Calculated properties

Crystal	Space group	System	Functional	Remark	Result	lab value
CsK3S2 (cesium potassium sulfide)	P-4m2	-	DFT (PBEsol)	without LO-TO splitting	highest zone-center phonon 182 cm-1	-
NaCdBi	F-43m	-	SOGGA	-	lowest optical phonon at the zone centre (negative if imaginary) 97.31 cm⁻¹	-
Ni2AuCu3	P4/mmm	-	optPBE-vdW	-	volume 12.8 Å³/atom	-
ullmannite-type IrSbSe	P213	-	N12	-	static dielectric constant 24.1	-
CaSn2Te3 (calcium tin telluride)	P-3m1	-	r2SCAN meta-GGA	-	calculated band gap 0.81 eV	-
Ir3Au	R-3m	+1% biaxial strain in the (0001) plane	SevenNet-0 (machine-learned potential)	-	volume 15.5 Å³/atom	-
NaGaO2	R-3m	-	HSE06+BSE	-	median energy of the optical transitions 6.630 eV	-
Cu2O	Pn-3m	-1.5% uniaxial strain along [110]	rigid-ion Morse (force field)	-	energy relative to the unstrained cell -0.918 meV/atom; uniaxial stress, positive in tension 1.290 GPa	-
MgCu2Se2	P-3m1	-	HISS+SOC	without LO-TO splitting	highest zone-center phonon 244 cm-1	-
As2Se3	C2/m	-0.5% uniaxial strain along [010]	r²SCAN+D3(BJ)	-	lattice constant a 13.66 Å; lattice constant b 3.712 Å; lattice constant c 9.513 Å; density 5.344 g/cm³; mean distance to the nearest neighbour 2.478 Å; shortest distance from As to its first shell of neighbours 2.415 Å	As2Se3 (C2/m): a = 13.37, b = 3.73, c = 9.31 Å (powder, diffraction, on the paper's own axes); unstrained As2Se3 (amorphous): density 4.62 g/cm³ (bulk glass)
chalcopyrite copper thiogallate	I-42d	-0.75% biaxial strain in the (001) plane	GW (G0W0 from HSE06)	-	calculated smallest direct gap 2.137 eV	unstrained CuGaS2 (chalcopyrite, I-42d): band gap 2.5 eV (298 K)
Ca2BiSb2 (calcium bismuth antimonide)	Immm	-2.4% biaxial strain in the (100) plane	rev-vdW-DF2	-	calculated band gap 0.00 eV	-
Rh-Ni-Cu compound RhNiCu2	Fm-3m	-	LDA (VWN)	-	density of states within about 0.2 eV of the Fermi level 1.466 states/eV per atom; mean Fermi velocity 1.690 10⁵ m/s; spin polarisation near the Fermi level -58.59 %; largest spin moment on one atom 0.575 μB	-
BaMnAs (barium manganese arsenide)	P4/nmm	-	DFT (PBEsol)	without LO-TO splitting	highest zone-center phonon 297 cm-1	-
TaMoVCrC2	P4mm	+2% uniaxial strain along [110]	DFT (PBEsol)	without LO-TO splitting	highest zone-center phonon 725 cm-1	-
SnGeC3Si	Cm	-	HISS	-	calculated band gap 0.81 eV	-
RbAgZrF6 (rubidium silver zirconium fluoride)	P312	-	DFT-LDA	doubtful: it relaxed to a cell whose proportions differ from the given one's by over 8%; without LO-TO splitting	highest zone-center phonon 583 cm-1	-
CdZn4Se2Te3	R3m	+2% uniaxial strain along [1-100]	Stillinger-Weber (force field)	-	volume 27.1 Å³/atom	-
VMo	Imma	-	MACE-MPA-0 (machine-learned potential)	without LO-TO splitting	highest zone-center phonon 278 cm-1	-
TiAl2	Cmmm	-2% biaxial strain in the (100) plane	r²SCAN+D3(BJ)-ATM	-	density of states within about 0.2 eV of the Fermi level 0.407 states/eV per atom; energy relative to the unstrained cell 10.13 meV/atom; mean in-plane stress, positive in tension -5.393 GPa	-
ScBiSb2Se2Te4	Pm	+0.5% biaxial strain in the (010) plane	DD-RSH-CAM	-	calculated smallest direct gap 1.114 eV	-
caesium nitrite	Cm	-	HSE06 hybrid DFT	-	volume 25.4 Å³/atom	-
SrSbO3	R-3	-	HSE06 hybrid DFT	-	highest zone-centre vibration of the computed cell 658.3 cm⁻¹	-
LiCd2GaS4 (lithium cadmium gallium sulfide)	I-42m	-	r²SCAN+D4	without LO-TO splitting	highest zone-center phonon 350 cm-1	-